First-principles data

formula	space group	system	functional	remark	result	experimental value
Sr2MgNbO6	C2/m	-	v2-sregTM	-	density of states within about 0.2 eV of the Fermi level 0.620 states/eV per atom	-
EuCu	P63/mmc, #194	-	PBEsol	-	formation energy -0.12 eV/atom	-
In2Se	Fmm2	-	r2SCAN	-	density of states within about 0.2 eV of the Fermi level 0.255 states/eV per atom; mean Fermi velocity 7.016 10⁵ m/s	-
LaPd6Bi	P4/mmm, #123	-	r2SCAN	-	volume 18.0 Å³/atom	-
Co2Si3	P-3m1, #164	-	PET-OMat-S (machine-learned potential)	-	volume 12.0 Å³/atom	-
MnB	Cmcm	+1% biaxial strain in the (001) plane	HISS	-	net magnetic moment 1.38 μB/atom	unstrained MnB (Cmcm): saturation moment per atom = 0.77 μB (10 K, vibrating-sample magnetometry)
Nb3HfO8	Pmmm, #47	+1% uniaxial strain along [100]	r2SCAN	-	volume 12.0 Å³/atom	-
Mn3AuN	P-4m2, #115	-3% biaxial strain in the (110) plane	PBEsol	-	reflectance at 589 nm 56.26 %; refractive index at 589 nm 3.440; extinction coefficient at 589 nm 3.427; refractive index at 193 nm 1.563; extinction coefficient at 193 nm 2.329	-
Pd3In7	Im-3m, #229	-	MS2	doubtful: it includes the strain energy of another functional's geometry	formation energy -0.43 eV/atom	formation enthalpy = -430 kJ/mol (300 K, high-temperature direct drop calorimetry)
InAl3N3As	P3m1, #156	-	r2SCAN	-	calculated band gap 0.00 eV	-
ZrPd7	Fm-3m, #225	at 3 GPa	r2SCAN	-	density of states within about 0.2 eV of the Fermi level 0.722 states/eV per atom; shear modulus (Hill average) 66.59 GPa; Young's modulus (Hill average) 179.8 GPa; elastic constant C11 247.8 GPa; elastic constant C12 176.1 GPa; elastic constant C44 100.7 GPa	-
Sc3SnP2	P63/mmc	-	r2SCAN+D3(BJ)	-	density of states within about 0.4 eV of the Fermi level 0.256 states/eV per atom	-
C3H5N5	P21/c, #14	-	r2SCAN+D3(BJ)	doubtful	lattice constant a 7.156 Å; lattice constant c 10.13 Å	-
Zr4FePdP2	Pm, #6	-	PBEsol+DMFT	-	largest lasting moment of a d shell in the paramagnet 0.368 μB; largest instantaneous moment of a d shell 1.797 μB; mass enhancement of the quasiparticles 1.124	-
SrRh2Ga2	Fddd	-	PBEsol	-	shear modulus (Hill average) 33.33 GPa; Young's modulus (Hill average) 88.68 GPa; Poisson's ratio (Hill average) 0.330; longitudinal speed of sound in a polycrystal 4.264 km/s; transverse speed of sound in a polycrystal 2.146 km/s; elastic Debye temperature 264.6 K	-
Ga2AlSbSe3	Cm, #8	-	PET-MAD-S 1.6 (machine-learned potential)	-	formation energy -0.61 eV/atom	-
AuPbTeF	P4/nmm	-	BEEF-vdW	-	volume 23.6 Å³/atom	-
Ti8Co4SnSb3	Cm, #8	-	PET-OMat-S (machine-learned potential)	without LO-TO splitting	highest zone-center phonon frequency 276 cm-1	-
CdAsI	P21/m	-1.5% biaxial strain in the (001) plane	rVV10	-	longest distance from Cd to its first shell of neighbours 2.843 Å; strain normal to the (001) plane 1.829 %	-
Li2Ga2SiS6	Cc, #9	-	r2SCAN	-	volume 20.8 Å³/atom	-
PtAg	Pm-3m, #221	-	PBEsol	-	density of states within about 0.2 eV of the Fermi level 1.216 states/eV per atom; mean Fermi velocity 3.216 10⁵ m/s	-
ZrSn2	P6422	-	MACE-MPA-0 (machine-learned potential)	-	bulk modulus 90 GPa	-
Sn3Zr2SSe9	P3m1, #156	-	B3PW91	-	calculated smallest direct gap 1.962 eV	-
AlNbO4	P21212, #18	-0.5% biaxial strain in the (100) plane	PBEsol	-	static dielectric constant 46.5	unstrained AlNbO4 (C2/m): static permittivity = 12 (ceramic, at microwave frequency)
AlW5	C2/m	-	HSE06	-	lowest optical phonon at the zone centre (negative if imaginary) 125.6 cm⁻¹	-
Ir2CoNiAl4	P4mm, #99	-	LAK	-	density of states within about 0.2 eV of the Fermi level 0.229 states/eV per atom; spin polarisation near the Fermi level 4.89 %; largest spin moment on one atom 1.079 μB	-
Y2V2O7	Fd-3m, #227	-	PBEsol	-	calculated band gap 0.00 eV	-
In4Bi3Sb	I4mm	-	HSE06	-	calculated band gap 0.00 eV	-
Cd2SO4	P2/c, #13	-	LDA+U	-	mean electron effective mass 0.36 m_e	-
Pd3Ni2	C2/c, #15	spins alternating (001) planes	r2SCAN	-	volume 13.5 Å³/atom	-
delafossite CuAlO2	R-3m, #166	-	r2SCAN0	-	calculated smallest direct gap 4.989 eV	-
BaCrO4	I41/a	at 10 GPa	HSE06	-	mean electron effective mass 3.23 m_e	-